crystal	space group	system	experiment	functional	remark	average volume per atom [A^3/atom]
LuNiPb	P63mc	-	-	DFT-PBEsol	-	20
Fe7Pd	I4/mmm	-	-	DFT (r2SCAN)	-	12
Ga2Te2ClBr	P-1	P-1 order with 50% unlike pairs	-	rVV10	-	32
Cl4Cu2Mg	C2, #5	-	-	GFN1-xTB (tight binding)	-	23
Mo3V5	P4/mmm, #123	ε_[001] = -1.2%, uniaxial	-	DFT-PBEsol	-	14
O6SbSrTa	P312, #149	-	-	hybrid DFT (HSE06)	-	15
Al3Bi8Ga5	Amm2, #38	-	-	PET-OMAD-S (machine-learned potential)	-	32
GeScSi	Cmcm, #63	-	-	hybrid DFT (HSE06)	-	18
Al4CoIr2	P4/mmm, #123	-	-	r2SCAN+rVV10	-	14
Al3NiPt2	P-4m2, #115	under 8 GPa	-	DFT-PBEsol	-	16
HBr phase III	Cmc21	+2.4% biaxial strain in the (001) plane	unstrained HBr (Cmc21): volume = 23.36 Å³/atom (diffraction)	MACE-MPA-0+D3(BJ) (machine-learned potential)	doubtful: it relaxed to a cell whose proportions differ from the given one's by over 8%	24
GaOSc3	Pm-3m, #221	-	-	hybrid DFT (HSE06)	-	16